cubic Au2CuSn (space group Fm-3m); r2SCAN+rVV10; atomic volume 17.5 Å3/atom
CeCuHf2N4 (space group Cmcm), +1.6% biaxial strain in the (001) plane; r2SCAN; atomic volume 12.6 Å3/atom
hexagonal WTa3Te8 (space group P-6m2); r2SCAN+rVV10; atomic volume 27.2 Å3/atom
rhombohedral HfSTe (space group R-3m), at 4 GPa; r2SCAN+rVV10; atomic volume 24.3 Å3/atom
tetragonal SnPb2Si13 (space group P-42m); MACE-MPA-0 (machine-learned potential); atomic volume 23.5 Å3/atom
rhombohedral Ca2TiRh3 (space group R-3m); PET-MAD-S 1.6 (machine-learned potential); atomic volume 18.2 Å3/atom
Mg2MoInO6 (space group R3), +1% biaxial strain in the (0001) plane; MACE-MPA-0 (machine-learned potential); atomic volume 11.7 Å3/atom
monoclinic Co2Rh3NiAl6 (space group Pm); PBEsol; atomic volume 12.3 Å3/atom
B7NP6 (space group I-4m2); r2SCAN; atomic volume 10.8 Å3/atom
monoclinic SbAs3Se6 (space group P2_1/m), +1.6% uniaxial strain along [100]; rev-vdW-DF2; atomic volume 25.4 Å3/atom
yuanjiangite (AuSn); LAK; atomic volume 24.9 Å3/atom; vs experiment: volume 22.35 Å³/atom (diffraction)
tetragonal Mn2Cu9Sb (space group P4/mmm); OFR2; atomic volume 12.8 Å3/atom
MnC2N2S2 (space group C2/m), spins parallel; LDA+U; atomic volume 16.7 Å3/atom; vs experiment: MnC2N2S2 (C2/m): volume 18.02 Å³/atom (2 K, diffraction)
monoclinic C7H5Bi (space group Pc); HSE06+D3; atomic volume 12.3 Å3/atom
tetragonal Ca2ScNbO6 (space group P4/mmm); PBEsol; atomic volume 12.8 Å3/atom
CaNiPt3S5O3 (space group Cm); PET-OMat-S (machine-learned potential) (remark: not the ground state); atomic volume 19.4 Å3/atom